AlBN2 in P-4m2, at 7.5 GPa by GGA-PBEsol → volume per atom 7.8 Å^3/atom
Ga₄NP₃ in Pmm2 by r²SCAN → volume per atom 17.7 Å^3/atom
Mo2Au in Fmmm by EAM (force field) (remark: doubtful: it relaxed to a cell whose proportions differ from the given one's by over 8%) → volume per atom 16.3 Å^3/atom
ilmenite-type MgSiO₃, uniaxial strain ∥ [1-100]: +1.5% by r²SCAN → volume per atom 8.8 Å^3/atom [observed: unstrained MgSiO3 (R-3): volume 8.75 Å³/atom (diffraction)]
KAg₃Se₂ in P-3m1 by GGA-PBEsol → volume per atom 28.3 Å^3/atom [observed: KAg3Se2 (C2/m): volume 23.98 Å³/atom (diffraction)]
NiPtPd₈Bi₂ in C2/m, at p = 6 GPa by PET-MAD-S 1.6 (machine-learned potential) → volume per atom 15.6 Å^3/atom
AlN in R3m, uniaxial strain ∥ [0001]: -1.6% by r²SCAN → volume per atom 10.3 Å^3/atom [observed: unstrained AlN (P63mc): volume 10.43 Å³/atom (diffraction)]
Ti₆GaAs₂ in P-62m by r²SCAN → volume per atom 16.1 Å^3/atom
Ta₅Mo₂ in I4/mmm by r²SCAN → volume per atom 17.2 Å^3/atom
Ta5W in P-1 by HSE06 → volume per atom 17.7 Å^3/atom
L12-ordered Fe₃Pt, biaxial ε∥ = -2.4%, (110) plane by TM → volume per atom 12.5 Å^3/atom [observed: unstrained Fe3Pt (Pm-3m): volume 14.49 Å³/atom (diffraction)]
Pb₂Se₃S in Pm by r²SCAN → volume per atom 30.4 Å^3/atom
CaAg₃B in P-6m2 by vdW-DF-C09 → volume per atom 17.9 Å^3/atom
Li₄CuNCl₂ in Immm by r²SCAN+rVV10 → volume per atom 15.3 Å^3/atom
Ge₂N₂O in Cmc2₁ by GGA-PBEsol → volume per atom 13.9 Å^3/atom [observed: volume 13.68 Å³/atom (diffraction)]
Ga2S2Se in I41md by GGA-PBEsol → volume per atom 24.4 Å^3/atom
NiPt₂ in I4/mmm by BEEF-vdW → volume per atom 14.4 Å^3/atom
YRhAu2 in I4/mmm by GGA-PBEsol → volume per atom 17.7 Å^3/atom
half-Heusler LuNiSb in F-43m by GGA-PBEsol → volume per atom 19.6 Å^3/atom [observed: volume 20.04 Å³/atom (diffraction)]
Ti₂SiC in P4/mmm, uniaxial strain ∥ [100]: -0.5% by r²SCAN → volume per atom 13.3 Å^3/atom
Sb₂O₂Se in I4/mmm by HSE06 → volume per atom 16.7 Å^3/atom
RuSn in Pm-3m by sX-LDA → volume per atom 16.0 Å^3/atom
AgAlTe₂ in Pmn2₁, biaxial ε∥ = -1.6%, (100) plane by rev-vdW-DF2 → volume per atom 31.3 Å^3/atom [observed: unstrained AgAlTe2 (I-42d): volume 29.31 Å³/atom (diffraction)]
TaNbRu₄Ir₂ in I4/mmm by r²SCAN → volume per atom 14.6 Å^3/atom
InGaAl₄N₄P₂ in Cm by SevenNet-l3i5 (machine-learned potential) → volume per atom 14.4 Å^3/atom
InSiS₃ in P-31m, biaxial ε∥ = -0.5%, (0001) plane by rVV10 → volume per atom 22.3 Å^3/atom
CsKBe₂Br₆ in Cm, biaxial ε∥ = +0.75%, (100) plane by mBEEF → volume per atom 34.1 Å^3/atom
SrPbHf2S6 in Imm2 by GGA-PBEsol → volume per atom 22.9 Å^3/atom
wolframite-type NiMoO₄, biaxial ε∥ = -1%, (001) plane by r²SCAN+rVV10 (remark: not the ground state) → volume per atom 10.2 Å^3/atom
In₄P₃As in P3m1, uniaxial strain ∥ [0001]: +0.8% by HSE06 → volume per atom 26.5 Å^3/atom
Mg₄ZnCdS₆ in C2/m by WC → volume per atom 17.9 Å^3/atom
TaNiCu₂ in P4mm by MACE-MPA-0 (machine-learned potential) (remark: doubtful: it relaxed to a cell whose proportions differ from the given one's by over 8%) → volume per atom 13.3 Å^3/atom